crystal & space group & case & method & remark & result & observed \\
\hline
ordered Ge$_{2.5}$Si$_{0.5}$N$_4$ & Pm & In-for-Ge substitution (site 3 of 5), 20% In & SCAN & - & M$_{tot}$ per cell 1 μ_B; largest atomic spin magnetic moment 0.274 μ_B & - \\
HfS$_3$SeTa & P3m1 & Y-for-Hf substitution, 1 in 4 & r2SCAN+rVV10 & - & density of states within about 0.4 eV of the Fermi energy 0.337 states/eV per atom & - \\
Fe2Co3Ni3 & P4mm & - & GGA-PBEsol & - & density of states within about 0.4 eV of the Fermi energy 0.927 states/eV per atom; near-E$_F$ spin polarization -43.40 %; largest atomic spin magnetic moment 2.689 μ_B & - \\
AsGaIn$_2$Sb$_2$ & P3m1 & Sn-for-Sb substitution (next to 1 Ga and 3 In), 1 in 8 & GGA-PBEsol & - & ΔE$_{sub}$ 0.54 eV & - \\
GeSSn$_2$Te$_2$ & P3m1 & (11$\bar{2}$0) surface plane, 8.4 Å film & GGA-PBEsol & - & calculated E$_{gap}$ 0.60 eV & - \\
rock salt CV & Fm$\bar{3}$m & N-for-C substitution, 1 in 16 & r²SCAN & - & density of states within about 0.4 eV of the Fermi energy 0.527 states/eV per atom & - \\
WSiGe & Cmmm & Sn substituting for Ge, 8.33% Sn & LDA & - & lattice parameter a 4.599 angstrom; lattice parameter b 7.992 angstrom; c-axis lattice parameter 4.592 angstrom; average nearest-neighbor distance at the 10-coordinate dopant site 2.713 angstrom; volume change per atom 1.330 % & - \\
3R-NbS$_2$ & - & free-standing 2D crystal, 3 layers & PBE+D3(BJ) & - & work function φ 6.13 eV & - \\
chalcopyrite MgN$_2$Si & I$\bar{4}$2d & (110) surface plane, 6.5 Å film & HSE06@PBE & - & conduction band minimum below the vacuum level 2.55 eV & - \\
Se$_2$SnTe$_2$Zr & Pm & free-standing 2D crystal, 2 layers & GGA-PBE & doubtful & work function φ 5.38 eV & - \\
InGaSSe & P3m1 & - & optB88-vdW & - & calculated E$_{gap}$ 0.53 eV & - \\
beta-Ge3N4 & P63/m & (0001) surface, 6.2 Å film & PET-OMat-S (machine-learned potential) & - & surface energy 1.88 J/m2 & - \\
AlCo$_2$Ti & P4/mmm & (110) surface plane, 6.2 Å film & GGA-PBEsol & - & mean nearest-neighbor separation 2.426 angstrom; slab thickness d between the centres of the outermost atoms 4.294 angstrom; shortest nearest-neighbor distance 2.348 angstrom & - \\
GeSb$_2$Se$_4$ & R3m & - & optB88-vdW & - & formation energy from the elements -0.29 eV per atom & - \\
Al$_4$CuRu & R$\bar{3}$m & neutral Cu-on-Ru antisite, 24-atom cell, from the pure elements & r²SCAN & - & defect formation enthalpy ΔH$_f$ 0.53 eV & - \\
cubic CTi & - & (001) surface plane, 10.7 Å film & vdW-DF-C09 & - & work function φ 4.63 eV & work function = 3.8 eV ((001) face, experiment quoted from Oshima et al.) \\
TaW & Cmmm & Fe substituting for W, 6.25% Fe & GGA-PBEsol & - & density of states within about 0.4 eV of the Fermi energy 0.680 states/eV per atom & - \\
Ta2NbTe6 & C2/m & - & GGA-PBEsol & - & mean atomic volume 25.5 Å3/atom & - \\
zinc blende AsGa & F$\bar{4}$3m & (110) surface plane, 8.1 Å film & GGA-PBE & - & ionisation energy 4.95 eV & ionisation energy = 5.56 eV ((110) face) \\
In2PAs & R3m & neutral In interstitial, 32-atom cell, from the pure elements & r²SCAN & doubtful & defect formation enthalpy ΔH$_f$ 3.41 eV & - \\
GaInO$_3$ & R32 & - & GGA-PBEsol & - & lattice parameter a 5.272 angstrom; c-axis lattice parameter 13.89 angstrom; density ρ 6.931 g/cm3; mean nearest-neighbor separation 2.028 angstrom; average distance from In to its 6 nearest neighbors 2.176 angstrom & - \\
CN$_2$Ti$_3$ & C2/m & - & r²SCAN & - & density of states within about 0.4 eV of the Fermi energy 0.332 states/eV per atom & - \\
PtSiV & P6$_3$/mmc & (10$\bar{1}$0) surface plane, 10.9 Å film & GGA-PBEsol & - & mean nearest-neighbor separation 2.417 angstrom; slab thickness d between the centres of the outermost atoms 9.696 angstrom; shortest nearest-neighbor distance 2.324 angstrom & - \\
HgMgTe$_3$Zn & Imm2 & (100) surface plane, 4.5 Å film & GGA-PBEsol & - & ionisation energy 5.29 eV & - \\
anatase HfO$_2$ & I4$_1$/amd & (001) surface plane, 13.2 Å film & GGA-PBEsol & - & ionisation energy 5.97 eV & - \\
YNbO4 & P2/c & (001) surface, 10.6 Å film & HSE06@PBE & - & calculated E$_{gap}$ 5.54 eV & bulk YNbO4 (monoclinic fergusonite, C2/c): band gap = 4.55 eV (powder, UV-vis diffuse reflectance) \\
CdZn$_5$ & P$\bar{6}$m2 & - & r²SCAN & - & density of states within about 0.4 eV of the Fermi energy 0.252 states/eV per atom & - \\
TiW$_6$ & C2/m & - & SevenNet-l3i5 (machine-learned potential) & - & mean atomic volume 16.2 Å3/atom & - \\
trigonal LiNbO$_3$ & - & - & r²SCAN & - & mean atomic volume 10.6 Å3/atom & volume = 10.61 Å³/atom (293 K, diffraction) \\
CdGeN$_2$ & R3m & (11$\bar{2}$0) surface plane, 6.7 Å film & LDA & - & conduction band minimum below the vacuum level 5.27 eV & - \\
Sr2CaMgF8 & I4/mmm & - & r²SCAN & - & reciprocal of the direction-averaged inverse hole effective mass 2.279 m₀; highest Gamma-point phonon wavenumber of the calculated cell 403.1 cm-1 & - \\
TiAl2 & Cmmm & (010) surface, 18.2 Å film & r²SCAN & doubtful: it includes the strain energy of another functional's geometry & surface energy 1.71 J/m2 & - \\